{"formula": "C15 ZrMo2", "sg": "Fd-3m, cubic", "xc": "SCAN", "bulk modulus B [GPa]": 199, "measured": "bulk modulus = 200.4 GPa (C15 Laves, polycrystal, sample with 5% Mo, corrected for porosity, ultrasonic pulse-echo)"}
{"formula": "Fe2BP3O12", "sg": "P63/m", "xc": "PBE+U", "remark": "in its own antiferromagnetic order", "net magnetic moment μ [μ_B/atom]": 0.00}
{"formula": "antifluorite disodium selenide", "xc": "AM05", "cell parameter a [Å]": 6.829, "measured": "a = 6.81 Å (fluorite, X-ray diffraction)"}
{"formula": "monoclinic zinc tungsten oxide", "xc": "vdW-DF3-opt2", "remark": "without LO-TO splitting", "highest Γ-point phonon frequency [cm-1]": 877, "measured": "highest zone-centre phonon = 906.9 cm⁻¹ (wolframite, highest Raman-active mode (Ag); infrared modes not listed, Raman spectroscopy)"}
{"formula": "hydroxyl topaz (Al2SiO4(OH)2)", "sg": "Pnma, orthorhombic", "xc": "HSEsol", "volume per atom [A^3/atom]": 8.0}
{"formula": "α-BiB3O6", "sg": "C2", "xc": "r²SCAN, Reuss's bound at 300 K", "bulk modulus B [GPa]": 30, "measured": "bulk modulus = 38 GPa (high-pressure powder XRD)"}
{"formula": "B11 TiAg", "sg": "P4/nmm, tetragonal", "xc": "PBE0", "cell parameter a [Å]": 2.905, "unit-cell parameter c [Å]": 8.179, "measured": "a = 4.11 Å (tP4)"}
{"formula": "Tl3AsS4 fangite", "xc": "r²SCANh", "calculated minimum direct energy gap [eV]": 2.56, "measured": "band gap = 1.8 eV"}
{"formula": "monoclinic gallia", "case": "on the r2SCAN structure", "xc": "r²SCAN with independent particles and HSE06's gap, at 589 nm", "index of refraction": 1.89, "birefringence": 0.0216, "measured": "refractive index = 1.95 (β, at 800 nm, approximate, anisotropy very small)"}
{"formula": "cubic CaZrO3", "sg": "Pm-3m", "xc": "HSE06", "E_form [eV atom⁻¹]": -3.25, "measured": "CaZrO3 (Pnma): formation enthalpy = -3.6591 eV/atom (298 K)"}
{"formula": "hcp osmium", "xc": "PBE0", "volume per atom [A^3/atom]": 13.8, "measured": "volume = 13.99 Å³/atom (diffraction)"}
{"formula": "pyrite-type osmium diselenide", "xc": "LDA", "volume per atom [A^3/atom]": 17.1, "measured": "volume = 17.52 Å³/atom (diffraction)"}
{"formula": "cubic thallous iodide", "xc": "rev-vdW-DF2", "cell parameter a [Å]": 4.205, "measured": "a = 4.198 Å (CsCl type)"}
{"formula": "rock-salt europium(II) telluride", "sg": "Fm-3m, cubic", "xc": "BLYP", "isotropic shear modulus [GPa]": 21.2, "polycrystalline Young's modulus E [GPa]": 51.1, "ν (polycrystalline)": 0.205, "stiffness matrix element C11 [GPa]": 71.1, "stiffness matrix element C12 [GPa]": 7.8, "stiffness matrix element C13 [GPa]": 7.8, "measured": "C11 = 93.6 GPa (77.6 K), C12 = 6.7 GPa (77.6 K)"}
{"formula": "B1 manganese monoxide", "xc": "r²SCANh", "volume per atom [A^3/atom]": 10.8, "measured": "volume = 10.97 Å³/atom (diffraction)"}
{"formula": "Ni3Si (trinickel silicide)", "sg": "Pm-3m, cubic", "xc": "AM05", "cell parameter a [Å]": 3.457, "measured": "a = 3.497 Å (L1_2)"}
{"formula": "HgCl", "sg": "I4/mmm", "case": "on the r2SCAN+rVV10 structure", "xc": "r²SCAN0", "calculated minimum direct energy gap [eV]": 4.84}
{"formula": "EuO (europium(II) oxide)", "sg": "Fm-3m, cubic", "xc": "LDA", "longitudinal sound velocity [km/s]": 4.95, "transverse sound velocity [km/s]": 2.87, "Θ_D [K]": 384, "measured": "Debye temperature = 350 K"}
{"formula": "delta-CsPbI3", "sg": "Pnma", "xc": "optB86b-vdW", "volume per atom [A^3/atom]": 44.3, "measured": "volume = 44.39 Å³/atom (293 K, diffraction)"}
{"formula": "RhAs3 (rhodium triarsenide)", "sg": "Im-3, cubic", "xc": "revPBE", "bulk modulus B [GPa]": 111, "measured": "bulk modulus = 130 GPa (skutterudite)"}
{"formula": "xenotime-type lutetium orthophosphate", "xc": "revPBE+D3", "cell parameter a [Å]": 6.817, "unit-cell parameter c [Å]": 5.996, "measured": "a = 6.792, c = 5.955 Å (zircon)"}
{"formula": "B2 ScIr", "sg": "Pm-3m", "xc": "r²SCAN0", "cell parameter a [Å]": 3.198, "measured": "a = 3.205 Å (CsCl type)"}
{"formula": "rock-salt TaC", "sg": "Fm-3m", "xc": "PBEsol", "volume per atom [A^3/atom]": 10.9, "measured": "volume = 11.04 Å³/atom (diffraction)"}
{"formula": "weissbergite (thallium antimony disulfide)", "sg": "P-1, triclinic", "xc": "BLYP", "E_form [eV atom⁻¹]": -0.39}